First-principles data

| compound | space group | system | experiment | functional | remark | result |
|---|---|---|---|---|---|---|
| FeGe(OH)6 | P1 | - | - | PBE0 | in the model cell's axes, which needn't be the real crystal's | C11 155 GPa; C12 36.5 GPa; C13 39.6 GPa; C33 169 GPa; C44 40.0 GPa; C66 42.9 GPa |
| cubic lead difluoride | - | - | band gap = 5.0 eV (cubic) | HSE06+D3 | - | theoretical energy gap 5.72 eV |
| orthorhombic cesium copper niobium selenide Cs$_{2}$CuNbSe$_{4}$ | Fddd | r2SCAN+rVV10 optimized structure | - | r2SCAN0 | - | theoretical energy gap 3.42 eV |
| orthorhombic BaZn$_{2}$As$_{2}$ | - | - | volume = 23.19 Å³/atom (diffraction) | SCAN | - | volume per atom 22.9 Å3/atom |
| Laves phase CsBi$_{2}$ | Fd$\bar{3}$m | - | - | r2SCAN+rVV10 | - | binding energy per atom relative to free atoms 2.36 eV/atom |
| orthorhombic sulfate of potash (K$_{2}$SO$_{4}$) | Pnma | - | - | revPBE | - | K$_{0}$ 16 GPa |
| ilmenite-type magnesium metatitanate | - | - | static permittivity = 17 | HSEsol | - | ε(0) 17.2 |
| lakargiite (calcium zirconium oxide) | - | - | - | r2SCAN+D4 | - | theoretical energy gap 4.60 eV |